First-principles data

Task: estimate the DFT-r2SCAN result for Ni4PdPtRu2 in Pmm2 (-1% (010) biaxial strain).
Answer: maximum first-shell bond length around nickel 2.700 Å and strain perpendicular to the (010) plane 1.210 %

Q: What does DFT-r2SCAN give for PdRhV6 in Pm-3?
A: The bulk modulus B0 is 223 GPa.

Q: What does DFT-HSE06 give for Zn2CaO3 in Immm (at 5 GPa)?
A: The calculated band-gap energy is 3.05 eV.

Q: What does MACE-MPA-0 (machine-learned potential) give for Ga2GeN in P6_3/mmc?
A: The bulk modulus B0 is 66 GPa.

Q: What does SCAN+rVV10 give for VAu3O4 in I-42m?
A: The calculated band-gap energy is 0.00 eV.

Q: What does DFT-r2SCAN give for InHgPdPt in Pmmm (at 12 GPa)?
A: The maximum first-shell bond length around platinum is 2.969 Å and the volumetric change is -6.538 %.

Task: estimate the mBEEF result for LuScTa2N4O2 in Fmm2 (remark: doubtful: it includes the strain energy of another functional's geometry).
Answer: E_form -1.86 eV per atom

Q: What does DFT-r2SCAN give for SnInCa in P6_3/mmc?
A: The min. optical phonon freq. at Γ (imag. as negative) is -53.07 1/cm.

Q: What does MS1 give for SnHf2SiO8 in P2/m?
A: The effective mass of electrons is 0.47 m_e.

Task: estimate the PET-MAD-S 1.6 (machine-learned potential) result for BaYCu2Pb2 in P-3m1.
Answer: E_form -0.47 eV per atom

Q: What does DFT-HSE06 give for Mg2Pb3GeSn2S8 in C2/m?
A: The calculated smallest valence-to-conduction band gap at the same k-point is 0.387 eV.

Q: What does evGW@r2SCAN give for In3RbI4 in Cmmm?
A: The calculated band-gap energy is 3.22 eV.

Task: estimate the DFT-HSE06 result for Ca3SrO12 in C2.
Answer: calculated band-gap energy 4.51 eV

Task: estimate the r2SCAN+D3(BJ)-ATM result for SnH2Br2 in C2/c.
Answer: calculated smallest valence-to-conduction band gap at the same k-point 4.042 eV

Q: What does HSE06@PBE give for Ba2BiTaO6 in R-3 (-2.4% uniaxial strain along [11-20]) (remark: doubtful: the cells may differ in a second way, such as a distortion that only some of them made, so their differences needn't come from the stated change)?
A: The calculated smallest valence-to-conduction band gap at the same k-point is 3.583 eV.
Experiment gives Ba2BiTaO6 (R-3) a band gap of 3.2 eV (film, 40 nm, optical absorption).

Q: What does WC give for CrAs in I4_1md?
A: The density of states within about 0.2 eV of the Fermi energy is 0.548 states/eV per atom, the average Fermi velocity is 2.861 10⁵ m/s, the DOS spin polarization near EF is 72.82 % and the largest local spin magnetic moment μ_spin is 3.242 Bohr magnetons.
Experiment gives CrAs (MnP type, Pnma) an ordered moment of 1.67 μB (for Cr, double-helix order).

Q: What does DFT-r2SCAN give for Ir4HgAl3 in P4/mmm (on the lattice of Ir4HgGa3)?
A: The mean nearest-neighbour distance is 2.640 Å and the average distance from the Al site to the atoms in its nearest-neighbour shell is 2.745 Å.

Q: What does rMS-RPBEl give for Cu2Te3 in R-3m (remark: doubtful: it includes the strain energy of another functional's geometry)?
A: The E_form is 0.01 eV per atom.

Q: What does DFT-PBEsol give for rutile VO2 (udud magnetic order) (remark: doubtful)?
A: The largest local spin magnetic moment μ_spin is 0.001 Bohr magnetons.

Q: What does r2SCAN+SOC give for Cu3SrBa2As3 in R32 (R32 ordered phase, 42% dissimilar pairs)?
A: The density of states within about 0.4 eV of the Fermi energy is 0.221 states/eV per atom and the ΔE relative to the R32 ordered structure (67% unlike pairs) is -4.536 meV per atom.

Q: What does PET-OMAD-S (machine-learned potential) give for BiSc3Te2 in Immm?
A: The G_VRH is 37.53 GPa, the modulus of elasticity (Hill average) is 96.09 GPa, the VRH Poisson's ratio is 0.280, the polycrystalline P-wave velocity is 4.294 km s⁻¹, the shear sound speed (polycrystalline) is 2.373 km s⁻¹ and the Debye characteristic temperature from elastic data is 269.6 K.

Q: What does SevenNet-0 (machine-learned potential) give for HgCd4O5 in C2/m?
A: The E_form is -0.87 eV per atom.

Task: estimate the DFT-PBEsol result for SnMnMg in P4/nmm (↑↓↑↓ spin stacking of (001) planes).
Answer: magnetization M 0.00 μB per atom

Q: What does DFT (LDA) give for CSe2 in P42/mnm (at 2 GPa)?
A: The calculated smallest valence-to-conduction band gap at the same k-point is 1.755 eV.